Calculated properties

| Compound | Symmetry | observed | Method | Volume [Å³ per atom] |
|---|---|---|---|---|
| RbBa2Hf2TaO9 | #63 | - | r2SCAN | 14.8 |
| CaUZr22O24N16 | Pm | - | r²SCANh | 14.4 |
| CuS (copper(II) sulphide) | #166 | CuS (P63/mmc): volume = 17.01 Å³/atom (diffraction) | r2SCAN | 17.5 |
| Mg13Sb9 | #166 | - | r²SCAN+rVV10 | 32.8 |
| Na2Ba7Si2S7 | #11 | - | r2SCAN | 32.0 |
| Nb3V5O20 | #75 | - | r2SCAN | 12.9 |
| NaTa7Nb2C9 | #1 | - | r2SCAN | 11.8 |
| Ba5Nb16O23F2 | I4/mmm | - | r2SCAN | 13.7 |
| La2YScO6 | #14 | - | r2SCAN | 14.3 |
| Sr8AgIn14SbSe16S16 | Pm | - | HSEsol | 26.8 |
| KNa2Te | #160 | - | r²SCAN+rVV10 | 38.2 |
| Ta3SbO9 | #62 | - | r2SCAN | 12.3 |
| Tl3CaHgTa3O14 | #166 | - | r²SCAN+rVV10 | 13.1 |
| GeTa4O12 | #82 | - | r2SCAN | 13.0 |
| BaBr2F8 (barium tetrafluoridobromate(III)) | #82 | - | r2SCAN | 17.1 |
| RbSbTe2 | #119 | - | r²SCAN+rVV10 | 37.9 |
| Zn8RhGe6TaO24 | P-1 | - | r²SCANh | 9.5 |
| Pt3InSn5 | #12 | - | r2SCAN | 21.8 |
| In8Ga24P31N | #1 | - | r²SCANh | 21.1 |
| NbNi5 | F-43m | - | r2SCAN | 11.6 |
| FeCo47Si23B | #6 | - | r2SCAN | 10.4 |
| Ca2Si3O8 | P21/c | - | HSE06 | 14.0 |
| MoRhB4 | Pmma | - | r2SCAN | 9.2 |
| PdAl2Br8 | #12 | - | r²SCAN+rVV10 | 31.1 |